crystal; space group; case; functional; calculated bandgap energy [eV]; experimental value
rock-salt MgO; -; biaxial ε∥ = -1.2%, (001) plane; WC; 4.80; unstrained MgO (rocksalt, Fm-3m): band gap = 7.5 eV (approximate value)
Ca3Sb2 (calcium antimonide); P-3m1, No. 164; -; HSE06@PBE; 1.02; -
NbMoGe4 (niobium molybdenum germanide); P4/mmm, No. 123; -; PBEsol; 0.00; -
LaSc3As4 (lanthanum scandium arsenide); Pm-3m, No. 221; -; r²SCAN; 0.00; -
NaCl-type SrO; -; biaxial ε∥ = +1.5%, (001) plane; HSE06@PBE; 4.92; unstrained SrO (Fm-3m): band gap = 6.0 eV
Sr2InTaO6 (strontium indium tantalum oxide); I4/m, No. 87; -; PBEsol; 4.26; Sr2InTaO6 (P21/c): band gap = 3.84 eV (powder, diffuse reflectance)
ScGaN2 (scandium gallium nitride); R-3m, No. 166; biaxial ε∥ = +1%, (0001) plane; HSEsol; 2.60; -
HgCd2S3; P3m1; on the lattice of HgZn2S3; LDA (VWN); 0.45; -
MgZnSe2 (magnesium zinc selenide); P3m1, No. 156; -; LDA; 1.59; -
zinc-blende BP; F-43m, No. 216; uniaxial [111] strain of +1.2%; LDA; 1.28; unstrained BP (zinc blende, F-43m): band gap = 2.0 eV
rock-salt CdTe; -; -; HSE03; 0.00; CdTe (F-43m): band gap = 1.45 eV (298 K)
MgZnO2 (magnesium zinc oxide); R-3m, No. 166; -; PW91; 2.70; Mg0.5Zn0.5O (alloy): band gap = 4.5 eV (film, metastable solid solution)
alpha-GeTe; R3m, No. 160; at a pressure of 4 GPa; B3PW91; 0.95; GeTe (R3m) at ambient pressure: optical gap = 0.8 eV (crystalline, approximate absorption edge, probably Burstein-shifted above the true gap)
rock-salt BaSe; Fm-3m; at 2 GPa; GW (G₀W₀@PBEsol); 2.96; BaSe (Fm-3m) at ambient pressure: band gap = 3.58 eV
Hf2TiN3; P-3m1; on the lattice of Hf2TiC3; vdW-DF-cx; 0.00; -
wurtzite InAs; P63mc; -; LDA; 0.00; InAs (wurtzite, P63mc): band gap = 0.48 eV (nanostructure, 10 K, polarized photocurrent spectroscopy)